wurtzite InP by DFT (PBE) => hole effective mass (harmonic mean over directions) 0.126 m_e, Voigt–Reuss–Hill shear modulus 30.82 GPa, Hill Young's modulus E<sub>H</sub> 78.83 GPa, elastic stiffness coefficient c<sub>11</sub> 104.0 GPa, elastic stiffness coefficient c<sub>12</sub> 42.23 GPa [experimental value: InP (F-43m): shear modulus = 33 GPa, Young's modulus = 89 GPa; InP (P63mc): hole mass = 0.25 m_e (nanostructure, in the basal plane, magneto-photoluminescence up to 29 T)]
sulvanite Cu<sub>3</sub>TaS<sub>4</sub> by DFT (LDA) => hole effective mass (harmonic mean over directions) 0.711 m_e
LaScB<sub>2</sub>S<sub>6</sub> (space group R-3, #148), with the lattice vectors of LuScB<sub>2</sub>S<sub>6</sub> by DFT (r2SCAN) => mean NN distance 1.965 Å, mean La-site bond distance (CN = 6) 2.825 Å
TiS2 (space group P-3m1), +1.5% biaxial strain in the (0001) plane by PBE+D3(BJ) => mean atomic volume 18.4 Å3/atom [experimental value: unstrained TiS2 (P-3m1): volume = 18.96 Å³/atom (diffraction)]
aluminum gallium nitride AlGaN<sub>2</sub> (space group P3m1, #156) by DFT (LDA) => calculated smallest direct gap 3.058 eV
strontium lead titanium oxide SrPbTi<sub>2</sub>O<sub>6</sub> (space group P4/mmm, #123) by DFT (PBE) (remark: doubtful) => average electron effective mass 0.65 m_e
Pb<sub>2</sub>Si<sub>3</sub>Ge<sub>5</sub> (space group I-4m2, #119) by PET-MAD-S 1.6 (machine-learned potential) (remark: without LO-TO splitting) => maximum zone-center phonon frequency (no LO-TO splitting) 375 cm^-1
copper gallium tungsten oxide CuGaW<sub>2</sub>O<sub>8</sub> (space group P2, #3), -2% strain applied along the [100] axis by DFT (PBE) (remark: doubtful: the differences between the cells may be largely numerical noise or rounding) => average electron effective mass 1.57 m_e
A15 Ta3Au (space group Pm-3n) by DFT (PBE) (remark: without LO-TO splitting) => maximum zone-center phonon frequency (no LO-TO splitting) 209 cm^-1
yttrium scandium indium nitride YSc<sub>2</sub>InN<sub>4</sub> (space group I-4m2, #119) by DFT (r2SCAN) => lattice constant a 4.655 Å, c 9.276 Å, mass per unit volume 5.776 g cm⁻³, mean NN distance 2.252 Å, shortest bond length from Y to its first coordination sphere 2.330 Å, longest Y bond length in the first coordination shell 2.402 Å
lanthanum vanadium manganese sulfide La<sub>2</sub>VMnS<sub>6</sub> (space group Fm-3m, #225) by MACE-MPA-0 (machine-learned potential) (remark: not the ground state) => formation energy -1.24 eV per atom
cesium potassium tungsten fluoride CsKWF<sub>6</sub> (space group P4/nmm, #129) by PET-MAD-S 1.6 (machine-learned potential) => formation energy -2.81 eV per atom
BaMgHfZrO<sub>6</sub> (space group Pmmm, #47) by MACE-MPA-0 (machine-learned potential) => mean atomic volume 14.4 Å3/atom
cobalt manganese telluride CoMnTe<sub>2</sub> (space group P-3m1, #164) by DFT (PBE) => density of states N(E) averaged over approximately E<sub>F</sub> ± 0.2 eV 0.741 states/eV per atom, average electron speed at the Fermi level 3.322 10⁵ m/s, spin polarization P close to the Fermi level -6.93 %, largest local magnetic moment (spin contribution) 3.284 Bohr magnetons
Cs2PbPBr (space group Cmmm) by PET-OMAD-S (machine-learned potential) => lowest optical phonon frequency at Γ (imaginary shown as negative) 14.51 cm^-1
barium zirconium titanium oxide Ba<sub>3</sub>ZrTi<sub>2</sub>O<sub>9</sub> (space group Pmm2, #25), ε<sub>biax</sub> = +1.2% in the (001) plane by DFT (PBE) => mean atomic volume 14.2 Å3/atom
Mg<sub>2</sub>TiGeO<sub>6</sub> (space group R3, #146) by DFT (PBE) => formation energy -2.51 eV per atom
B1 ScS, +2% (001) biaxial strain, out-of-plane dimension fixed by DFT (PBEsol) => density of states N(E) averaged over approximately E<sub>F</sub> ± 0.2 eV 0.538 states/eV per atom, average electron speed at the Fermi level 7.118 10⁵ m/s, strain energy 11.23 meV atom⁻¹, average of the two in-plane principal stresses (tension taken as positive) 5.196 GPa
niobium titanium oxide NbTiO<sub>4</sub> (space group P2<sub>1</sub>/c, #14) by DFT (PBEsol) => density of states N(E) averaged over approximately E<sub>F</sub> ± 0.4 eV 0.511 states/eV per atom, spin polarization P close to the Fermi level 4.89 %, largest local magnetic moment (spin contribution) 0.046 Bohr magnetons, total energy with respect to the P4/mmm structure -165.1 meV atom⁻¹
GeSi<sub>3</sub>O<sub>8</sub> (space group C2/m, #12), ε<sub>biax</sub> = +1% in the (100) plane by DFT (PBEsol) => lattice constant a 8.407 Å, length of lattice vector b 5.529 Å, c 4.298 Å, mass per unit volume 4.736 g cm⁻³, mean NN distance 1.790 Å, shortest bond length from Ge to its first coordination sphere 1.872 Å
cobalt phosphide CoP<sub>3</sub> (space group Im-3, #204), ε<sub>biax</sub> = -0.75% in the (111) plane by DFT (LDA) => calculated band gap 0.00 eV [experimental value: unstrained CoP3 (Im-3): optical gap = 0.45 eV (at an unstated temperature)]
barium osmium cadmium carbide Ba<sub>2</sub>OsCdC<sub>6</sub> (space group Fm-3m, #225) by DFT (LDA) (remark: doubtful: it includes the strain energy of another functional's geometry) => formation energy 1.67 eV per atom
indium aluminum nitride InAlN<sub>2</sub> (space group Pna2<sub>1</sub>, #33), +2% strain applied along the [010] axis by DFT (r2SCAN) => calculated smallest direct gap 1.989 eV [experimental value: Al0.5In0.5N (alloy, wurtzite, P63mc): optical gap = 2.56 eV (film, sputtered on sapphire, degenerate n-type 10^20-10^21 cm-3, Burstein-Moss shifted)]
zirconium titanium platinum silicide ZrTi<sub>6</sub>PtSi<sub>8</sub> (space group Pm, #6) by DFT (r2SCAN) => lattice constant a 5.019 Å, length of lattice vector b 3.683 Å, c 13.12 Å, mass per unit volume 5.466 g cm⁻³, mean NN distance 2.490 Å, ∠(a, c) of the conventional cell 90.92 °
ZrPtNi2Si4 (space group Pm) by SevenNet-l3i5 (machine-learned potential) (remark: doubtful: it relaxed to a cell whose proportions differ from the given one's by over 8%; without LO-TO splitting) => maximum zone-center phonon frequency (no LO-TO splitting) 442 cm^-1
CuZr (space group Pm-3m) by EAM (force field) => mean atomic volume 16.7 Å3/atom
palladium aluminum silicide Pd<sub>4</sub>Al<sub>3</sub>Si (space group R3, #146) by DFT (r2SCAN) => calculated band gap 0.00 eV
willemite-II Si<sub>3</sub>N<sub>4</sub> by hybrid DFT (HSE06) => calculated band gap 5.53 eV [experimental value: Si3N4 (amorphous): band gap = 5.0 eV (298 K)]
Al<sub>5</sub>BN<sub>6</sub> (space group P3m1, #156) by DFT (PBE) => mean atomic volume 9.9 Å3/atom
Sc3Zn2CdGa3O12 (space group Cm), -1% uniaxial strain along [010] by hybrid DFT (HSE06) => calculated smallest direct gap 3.919 eV
InGaAlP3 (space group Cm), at 1 GPa by DFT (PBE) => mean atomic volume 22.2 Å3/atom
cobalt boride CoB (space group Pnma, #62), -2.4% strain applied along the [010] axis by DFT (PBEsol) => calculated band gap 0.00 eV [experimental value: unstrained CoB (Pnma): band gap = 0 eV (a metal, no gap)]